Computed values

Calculations on NaLaTi2O6 (sodium lanthanum titanate) [P4/mmm, tetragonal] (biaxial ε∥ = +2%, (110) plane) with PW91 yield a calculated smallest direct gap of 2.070 eV.
Calculations on SnSiO4 [C2, monoclinic] (biaxial ε∥ = -3%, (001) plane) with HSE06@PBE yield a calculated smallest direct gap of 4.672 eV.
Calculations on Cs4PbCl6 [R-3c, rhombohedral] (biaxial ε∥ = -1.6%, (11-20) plane) with HSEsol yield a calculated smallest direct gap of 5.164 eV. Measurements on unstrained Cs4PbCl6 (R-3c) find an optical gap of 4.37 eV (optical absorption).
Calculations on an ultrathin sheet of NbOBrI (+0.75% equibiaxial in-plane strain) with PBE yield a calculated smallest direct gap of 1.276 eV.
Calculations on SnCdO2 [P4mm, tetragonal] with optB88-vdW yield a calculated smallest direct gap of 1.353 eV.
Calculations on Y2Ga2AlN5 [I-4m2, tetragonal] with PBEsol yield a calculated smallest direct gap of 1.286 eV.
With r2SCAN, we obtain for ScNbO4 (scandium niobate) [P-4m2, tetragonal] a calculated smallest direct gap of 2.459 eV. When ScNbO4 (P2/c) is measured, the optical gap is 4.8 eV (from a fit with excitons, not a Tauc plot, at room temperature, by diffuse reflectance, on a powder).
Calculations on Cd5S2SeTe2 [R3m, rhombohedral] (-2.25% strain along [0001], no Poisson relaxation) with HSE06 yield a calculated smallest direct gap of 0.945 eV.
With r2SCAN, we obtain for Ba4PdO6 [R-3c, rhombohedral] (+2.4% biaxial strain parallel to (10-10), zero out-of-plane strain) a calculated smallest direct gap of 1.614 eV.
With HSE06, we obtain for ScGaN2 [R-3m, rhombohedral] (+1% biaxial strain parallel to (0001), zero out-of-plane strain) a calculated smallest direct gap of 4.105 eV.
With PBE, we obtain for In2AlN3 [Imm2, orthorhombic] a calculated smallest direct gap of 0.475 eV.
Calculations on GaAl2BN4 [Pmm2, orthorhombic] with optB88-vdW yield a calculated smallest direct gap of 2.472 eV.